First-principles data

## tetragonal Be2CdHgSe4 (I-42m, no. 121)
DFT-PBEsol results
calculated minimum direct energy gap: 1.031 eV

## TaTiW2Si4C8 (Cm)
PET-OMAD-S (machine-learned potential) results
mean atomic volume: 11.7 A^3/atom

## tetragonal carbon diselenide (P42/mnm, no. 136), under 3 GPa pressure
rVV10 results
calculated energy gap: 1.18 eV

## orthorhombic N3WY (Pmc21, no. 26)
SG4 results
calculated minimum direct energy gap: 1.860 eV

## tetragonal magnesium acetylide (P42/mnm, no. 136), (001) biaxial strain, ε = -0.8%
DFT-HSE06 results
calculated minimum direct energy gap: 3.989 eV
median optical excitation energy: 8.278 eV
strain energy: 1.278 meV atom⁻¹
average in-plane stress (tensile positive): -1.974 GPa

## trigonal Mo4Se8Te2Ti (P3m1, no. 156), fixed Hf4TiSe8Te2 cell
DFT-HSE06 results
calculated energy gap: 0.00 eV

## Sr2MnWO6 (P21/c), +2.4% biaxial strain in the (100) plane
DFT-HSE06 results
remark: not the ground state
mean atomic volume: 13.3 A^3/atom
experimental value: unstrained Sr2MnWO6 (P21/c): volume = 12.92 Å³/atom (diffraction)

## NaAcPb2S4 (Cmme)
DFT-r2SCAN results
m_h* (harmonic average over directions): 0.562 m_e
relative energy vs. I4/mmm ordering: 21.40 meV atom⁻¹

## cubic Be3MgSe4 (P-43m, no. 215), ε_biax = +3% in the (001) plane, all other strains zero
DFT-r2SCAN results
electron effective mass m*: 0.43 m_e

## tetragonal Ni5Si2Y2 (P4/mmm, no. 123)
DFT-PBEsol results
mean atomic volume: 14.3 A^3/atom

## monoclinic C8H4N2S2 (P21/c, no. 14), under 2 GPa pressure
r2SCAN+D3(BJ) results
remark: without LO-TO splitting
top zone-centre optical mode: 3239 cm^-1

## cubic titanium disulfide, uniaxial strain ε = -1.6% along [001]
ωB97X results
calculated minimum direct energy gap: 4.206 eV